DFT results

Calculations on AlTlF6(01-12) surface (R-3) with HSE06, with the vacuum from r2SCAN+rVV10 yield an ionisation potential at the HSE06 level of 11.82 eV and a HSE06 electron affinity of 6.44 eV.
Calculations on fluorite-type lanthanum dihydride (Fm-3m) with DFT-PBE yield a calculated bandgap energy of 0.00 eV. Measurements on it find a band gap of 0 eV (metallic, no gap).
Calculations on Pt6Rh9Ti3H2 (C2) with DFT-r2SCAN yield a formation enthalpy of -0.48 eV per atom.
Calculations on Na8O10P2 (C2/m) with DFT-r2SCAN yield a formation enthalpy of -2.09 eV per atom.
Calculations on alpha-lithium aluminate with DFT-HSE06 yield a calculated direct gap Eg^dir of 8.56 eV.
With DFT-r2SCAN, we obtain for Cu4PtSm (F-43m) a mass density of 11.38 g/cm3, a signed distance to the hull of all other phases (positive above) of 52 meV per atom and a Fermi-level density of states of 0.61 per eV per atom.
Calculations on ThAcSi4 (P6/mmm) with r2SCAN+rVV10 yield a magnetization M of 0.00 μB/atom.
Calculations on Mo4LuNa5O16 (I4_1/a) with DFT-r2SCAN yield a formation enthalpy of -2.41 eV per atom.
With VASP (PBEsol with hybrid band edges), we obtain for SnSe:Li (N_Li = 10^17.5 cm⁻³, T_growth = 700 °C, anion share = 1) a log10 of the free hole concentration p in cm⁻³ of 19.75, a base-10 logarithm of the compensating charge per cubic centimeter of 15.94 and a μ − μ_sat of -0.650 eV.
With DFT-r2SCAN, we obtain for HfSrS2 (P6_3/mmc) a magnetization M of 0.00 μB/atom.
With DFT-r2SCAN, we obtain for HfSn2 (P6222) a magnetization M of 0.00 μB/atom.
With an optimally tuned hybrid (PBE-based), we obtain for Al2Na2Si3O10 (P-1) a calculated difference between the minimum direct gap and the fundamental gap with the optimally tuned hybrid functional of 0.00 eV, a tuned short-range exact-exchange admixture of 36.7 % and a second central moment of the Wannier function used in the tuning procedure of 0.83 Å².
Calculations on AlPt2Rh4Mg6(001) surface (I4/mmm) with RPBE yield a RPBE-calculated hydrogen adsorption energy ΔE_H* of -0.17 eV, a RPBE adsorption energy of CO of -0.33 eV and a H adsorption energy minus CO adsorption energy (RPBE) of 0.16 eV.
With DFT-PBE, we obtain for L12 Co3V(100) surface (spin polarization neglected) a γ_surf of 3.14 J/m^2.
With our DFT code (PBE), we obtain for the B- and Ta-decorated Σ7(21-30) boundary of Ru a work per unit area to separate the interface into two free surfaces of 5.13 J/m^2, a GB segregation energy of -1.50 eV per solute and an embrittling potency of the solute of -0.167 eV per solute.
With r2SCAN+rVV10, we obtain for AuPo (C2/m) a volume of 27.3 Å³ per atom.
With HSE (32% exact exchange), we obtain for the Sn defect in Al30Ga14In4N48 (−1% strain) a ΔE vs. unstrained binaries of 63 meV per cation.
With RPBE, we obtain for the (101) surface of Rh2TiTe4 (C2/m) a RPBE adsorption energy of CO of -0.59 eV.
With Quantum ESPRESSO (PBE, equivalent core), we obtain for H3CO–Si(O)(O)–O–Si–OH dimers a right-atom Si 2p BE shift of 1.98 eV.
With r2SCAN+rVV10, we obtain for RaSeS (C2/m) a volume of 31.8 Å³ per atom.
With r2SCAN+rVV10, we obtain for the (201) face of BaTaO2N (barium tantalum oxynitride) (P4/mmm) (a different cut) a γ_surf of 1.82 J/m^2.
Calculations on Ru2TiSi2 (I4/mmm) with DFT-r2SCAN yield a volume of 13.8 Å³ per atom.
With DFT-r2SCAN, we obtain for W2Sc(111) surface (Fd-3m) a WF of 2.96 eV.
With DFT-r2SCAN, we obtain for Ni2Mg5Si4 (C2/m) a volume of 16.4 Å³ per atom.